First-principles data

## T2-V5B2Si, -1.6% (100) biaxial strain
GGA-PBEsol results
V/N: 11 Å³/atom
experimental value: unstrained V5B2Si (I4/mcm): volume = 11.38 Å³/atom (diffraction)

## rubidium rhenium fluoride Rb2ReF6 (space group P-3m1)
SevenNet-0 (machine-learned potential) results
formation enthalpy: -2.5 eV/atom

## Ge2SeTe, sheet, in-plane εxx = εyy = +0.5%
LDA results
hole effective mass (harmonic mean over directions): 0.093 m0
strain-induced change in total energy: 0.492 meV/atom
mean in-plane 2D stress (positive = tensile): 0.735 N/m

## RbO3Br (space group R3m), on the lattice of CsO3Br
GGA-PBEsol results
average nearest-neighbour interatomic distance: 1.970 Å
average of the 12 shortest interatomic distances from the Rb site: 3.317 Å

## scandium aluminum nitride Sc2AlN3 (space group Immm), +3% (001) biaxial strain, out-of-plane dimension fixed
LDA results
hole effective mass (harmonic mean over directions): 0.433 m0
strain-induced change in total energy: 30.69 meV/atom
average in-plane normal stress (+ tensile, − compressive): 15.26 GPa

## cesium copper bismuth chloride Cs2CuBiCl6 (space group P4/mmm)
MACE-MPA-0 (machine-learned potential) results
V/N: 32 Å³/atom

## Al4PAs2Sb (space group Amm2)
GFN1-xTB (tight binding) results
maximum phonon frequency at Γ (simulation cell): 429.7 cm⁻¹
relative energy E_rel (reference: Pmm2 ordering): 4.204 meV/atom

## SbB5N6 (space group P3m1)
MACE-MPA-0 (machine-learned potential) results
Hill-averaged shear modulus GH: 115.6 GPa
Young's modulus E in the Hill approximation: 306.1 GPa
elastic stiffness constant C11: 620.6 GPa
elastic stiffness constant C12: 161.3 GPa
elastic stiffness constant C13: 137.2 GPa
elastic stiffness constant C33: 504.5 GPa

## YTaO4 (space group P-4m2), at 7.5 GPa
GGA-PBEsol results
cell parameter a: 3.515 Å
cell parameter along the c axis: 5.242 Å
D_calc: 8.561 g/cm^3
average nearest-neighbour interatomic distance: 2.087 Å
shortest O nearest-neighbour distance: 2.014 Å
longest O bond length in the first coordination shell: 2.514 Å
experimental value: YTaO4 (phase not stated) at ambient pressure: density = 7.5 g/cm³ (Nb-activated phosphor)

## lead bismuth zirconium oxide PbBi2ZrO6 (space group R3), ordered R3 structure with 20% unlike-atom pairs
LDA results
V/N: 15 Å³/atom

## cubic MgPb2TeO6, -0.75% (001) biaxial strain
GGA-PBEsol results
effective mass of electrons: 0.47 m0

## K2Sr8Si3S5 (space group Fmm2), at a pressure of 1.5 GPa
PBE+SOC results
remark: doubtful: the average over energy may be far from the value at the Fermi level itself, and can even change the other way
near-Fermi-level density of states (DOS, window half-width ≈ 0.4 eV): 0.465 states/eV per atom